Computed values

When magnesium oxide (Ibam) is calculated with revTPSS, the calculated widest gap near the Fermi level is 3.233 eV and the calculated gap between filled and empty levels is 3.233 eV. As measured, MgO (Fm-3m) has a band gap of 7.8 eV.
When Cr substituting for Ag in AgAlTe2 (I-42d) (1 in 8) is calculated with HISS, the calculated widest gap near the Fermi level is 2.057 eV, the calculated gap between filled and empty levels is 2.057 eV, the net spin moment of the cell is 5 μB and the largest spin moment on one atom is 4.394 μB. Measurements on undoped AgAlTe2 (I-42d) find a band gap of 2.35 eV.
When NbZrSb (Fmmm) is calculated with WC, the density of states within about 0.4 eV of the Fermi level is 0.567 states/eV per atom.
We ran HSEsol on Ti₃Hf₃Si₄ (Amm2) and found that its calculated band gap is 0.00 eV.